PbCdTe2 in R-3m | PBEsol | ρ_calc: 7.926 g cm⁻³ | avg. NN distance rNN: 3.068 Å | lattice constant a: 4.407 Å | c: 21.48 Å | mean Te-site bond distance (CN = 6): 3.114 Å
monoclinic InGaO₃ in Cm | PBEsol | minimum distance from Ga to its nearest neighbors: 1.874 Å | first-shell Ga bond distance (max.): 2.090 Å
rhombohedral Ca₂NCl in R-3m, -1% uniaxial strain along [0001] | PBE+D3(BJ) | average volume per atom: 18.5 Å^3/atom
Pb2SnSe2Te in P3m1, at 1.5 GPa | vdW-DF2 | calculated energy gap: 0.62 eV
51R-SiC, +3% biaxial strain in the (0001) plane | Tersoff (force field) | average volume per atom: 10.6 Å^3/atom; vs experimental value: unstrained SiC (51-layer polytype, R3m): volume = 10.34 Å³/atom (diffraction)
high quartz (SiO₂), -0.75% uniaxial strain along [0001] | r2SCAN | calculated energy gap: 6.09 eV; vs experimental value: unstrained SiO2 (phase not stated): band gap = 9.0 eV (300 K)
orthorhombic ordered Sn₀.₅Ge₀.₅O₂ in Pnc2, -3% biaxial strain in the (001) plane | r2SCAN | average volume per atom: 10.2 Å^3/atom
In4GaAsSb4 in R-3m | LAK (remark: doubtful: it includes the strain energy of another functional's geometry) | heat of formation: 0.04 eV/atom
InGa5Al2N8 in I-4m2, +1% biaxial strain in the (001) plane | GFN1-xTB (tight binding) | average volume per atom: 13.4 Å^3/atom
orthorhombic ordered Hf₀.₅Ti₀.₅O₂ in Pmmn, at 20 GPa | PBE | electron effective mass m*: 0.93 m0
tetragonal LiZnBiS₄ in I-4, at 0.5 GPa | PBE | calculated minimum vertical band gap: 0.629 eV
InGaSe2 in P3m1, +1.5% uniaxial strain along [11-20] | PBEsol+D3(BJ) | energy difference ΔE with respect to the unstrained lattice: 1.186 meV/atom | stress along the uniaxial loading direction (positive for tension): 0.971 GPa
rhombohedral Cs₆OCl₄ in R-3c, +2% biaxial strain in the (0001) plane | PBE | energy difference ΔE with respect to the unstrained lattice: 1.921 meV/atom | mean in-plane stress (negative in compression): 0.373 GPa
α-Ti, +0.75% uniaxial strain along [0001] | LDA | calculated energy gap: 0.00 eV; vs experimental value: unstrained Ti (P63/mmc): band gap = 0 eV (a metal, no gap)
cubic Ag in Im-3m | SCC-DFTB (tight binding) | average volume per atom: 19.3 Å^3/atom; vs experimental value: Ag (Fm-3m): volume = 17.05 Å³/atom (293 K, diffraction)
C15 ScAl2 in Fd-3m | PBE | average volume per atom: 18.2 Å^3/atom
WPtS4 in P-6m2, +1% biaxial strain in the (0001) plane | PBEsol | calculated energy gap: 0.00 eV
monoclinic Ag₅CuSn₂ in Pm | PET-OMat-S (machine-learned potential) (remark: without LO-TO splitting) | highest phonon wavenumber at q = 0 (without LO–TO splitting): 148 cm⁻¹
Sr4Fe4O11 in Cmmm, -1% uniaxial strain along [001] | MACE-MPA-0 (machine-learned potential) | average volume per atom: 12.7 Å^3/atom; vs experimental value: unstrained Sr4Fe4O11 (Cmmm): volume = 12.17 Å³/atom (diffraction)
zinc-blende CdS | PBEsol | lattice constant a: 5.824 Å | ρ_calc: 4.857 g cm⁻³ | avg. NN distance rNN: 2.522 Å | min. NN distance for Cd: 2.522 Å; vs experimental value: a = 5.82 Å (cubic, X-ray diffraction), density = 4.82 g/cm³ (cubic)
rhombohedral Ti₄Pt₃NiGe₄ in R3m | LDA | hole effective mass (harmonic mean over directions): 0.794 m0
TiCr4C5 in R-3m | PBEsol | heat of formation: -0.13 eV/atom
rhombohedral ordered LaIn₀.₅Ga₀.₅O₃ in R3 | MACE-MPA-0 (machine-learned potential) | B0: 124 GPa
SnSi2C3 in P3m1 | PBEsol | average volume per atom: 12.1 Å^3/atom